## ε-indium monoselenide, neutral indium vacancy defect (site 2 of 2), 32-atom cell, Se-rich growth conditions
PET-OMat-S+D3(BJ) (machine-learned potential) results
defect formation enthalpy ΔH_f: 1.27 eV

## Co3Ag (I4/mmm)
PW91 results
remark: doubtful: it includes the strain energy of another functional's geometry
formation energy: 0.38 eV atom⁻¹

## Rb2LiFeF6 (P-3m1), (11-20) surface, 12.1 Å film
GGA-PBE results
mean nearest-neighbor separation: 2.114 Å
distance between the top and bottom atomic planes of the slab: 11.56 Å
minimum nearest-neighbour distance: 1.839 Å

## TiWC (P3m1)
GGA-PBE results
remark: without LO-TO splitting
highest-frequency Γ mode without LO–TO splitting: 665 cm-1

## Ta3Nb3P2N4 (P1)
GGA-PBE results
N–neighbour distance averaged over the 6 closest atoms: 2.336 Å

## Al2GeSiO7 (Cm), (010) surface, 11.8 Å film
GGA-PBE results
electron affinity: 4.17 eV

## YScInN3 (0 1 0) (Imm2), t_film = 4.7 Å
GGA-PBE results
calculated lowest direct band-gap energy E_dir: 1.513 eV

## Ni3Sn2Bi2 (1 1 0) (C2/m), t_film = 3.9 Å
GGA-PBEsol results
surface formation energy: 0.89 J/m2

## InTe (indium monotelluride), thin (110)-oriented layer, ~11 Å thick, outermost In replaced by Cd
GGA-PBEsol results
calculated bandgap: 0.00 eV

## ordered AlAs0.5Sb0.5 (P3m1), neutral native arsenic interstitial, 48 atoms/cell
PBEsol+D3(BJ) results
remark: doubtful
M_tot per cell: 0.111 Bohr magnetons
highest spin magnetic moment among all atomic sites: 0.011 Bohr magnetons

## BN (boron nitride), neutral boron vacancy defect in a sheet, 32-atom cell, N-rich growth conditions
RPBE results
defect formation enthalpy ΔH_f: 7.45 eV

## germanium-I (1 1 1), 6.7 Å thick hydrogen-passivated film
HSE results
electron affinity: 3.78 eV

## La3LuO6 (0 1 0) (Cm), t_film = 5.8 Å
r2SCAN+D3(BJ) results
remark: doubtful: the cell's symmetry or starting geometry may have kept it from a lower structure
IP: 3.99 eV

## K2TaBiO6 (Fm-3m)
r²SCAN results
remark: doubtful: the cell and its end members may not have kept one structure
mixing energy relative to KTaO3 and KBiO3 in the Pm-3m structure: -1.638 meV atom⁻¹

## TaWN2 (Pmm2)
GGA-PBE results
electronic density of states near the Fermi level (within about 0.4 eV): 0.393 states/eV per atom

## HfSnS2Se2 (P3m1)
HSE results
calculated widest DOS gap near the Fermi level E_F: 1.432 eV
calculated energy of the lowest unoccupied state relative to the highest occupied state: 1.432 eV

## CoZn (P6/mmm)
GGA-PBE results
unit cell dimension a: 4.883 Å
lattice parameter c: 4.214 Å
ρ_calc: 7.116 g/cm³
mean nearest-neighbor separation: 2.473 Å
minimum nearest-neighbour distance: 2.442 Å

## LaMnSi (P4/nmm)
GGA-PBE results
magnetic moment per atom: 0.59 μ_B/atom
expt.: saturation moment per atom 0.08 μB (PbFCl type)

## Ga2BAs3 (11-20) (P3m1), t_film = 3.9 Å
GGA-PBE results
IP: 5.43 eV

## PdCuSn2 (R3)
WC results
electronic density of states near the Fermi level (within about 0.4 eV): 0.394 states/eV per atom

## K (potassium) (Im-3m), (1 1 0) surface plane, t_film = 7.5 Å
GGA-PBEsol results
vacuum work function: 2.44 eV
expt.: work function 2.39 eV (single crystal, (110) face)

## MnNiGa (P63/mmc), copper substitutional on manganese, substitution level 1/12
PET-OMat-S (machine-learned potential) results
substitution energy E_sub: 0.33 eV

## Al2PAs (R3m), neutral Al vacancy (next to 1 As and 3 P), 28-atom cell, from the pure elements
PET-OMat-S (machine-learned potential) results
defect formation enthalpy ΔH_f: 4.89 eV

## GeSi4 (Cm), neutral Si interstitial, 30-atom cell
GGA-PBE results
displacement d_max of the most displaced host atom: 0.189 Å

## Zr (zirconium), thin (10-10)-oriented layer, ~11 Å thick, outermost Zr replaced by Ta
GGA-PBE results
calculated bandgap: 0.00 eV

## YNi2B2C (yttrium nickel borocarbide) (I4/mmm), (1 0 0) surface plane, t_film = 5.3 Å
GGA-PBE results
vacuum work function: 4.07 eV

## chalcopyrite copper gallium diselenide (1 1 0) (I-42d), t_film = 6.0 Å
HSE06+D3(BJ) results
calculated bandgap: 1.61 eV
expt.: bulk CuGaSe2 (chalcopyrite, I-42d): band gap 1.65 eV

## MoSe2 (molybdenum diselenide), neutral molybdenum-on-selenium antisite in a sheet, with -1% equibiaxial in-plane strain applied to a 36-atom cell
vdW-DF2 results
remark: doubtful
IP: 4.90 eV

## CsNa2BO3 (Pmmn)
MACE-MPA-0 (machine-learned potential) results
volume per atom: 15.2 Å³ per atom
expt.: volume 14.52 Å³/atom (diffraction)

## RuNiGe2 (1 0 0) (Pmn21), t_film = 7.9 Å
PET-OMat-S (machine-learned potential) results
surface formation energy: 1.41 J/m2

## Fe3Sn (Fm-3m)
SevenNet-0 (machine-learned potential) results
elastic constant C11: 132.2 GPa
elastic constant C12: 137.9 GPa
elastic constant C44: 20.94 GPa

## Ag2O (silver(I) oxide), thin (111)-oriented layer, ~11 Å thick, outermost O replaced by Se
HSE06+D3(BJ) results
electron affinity: 4.10 eV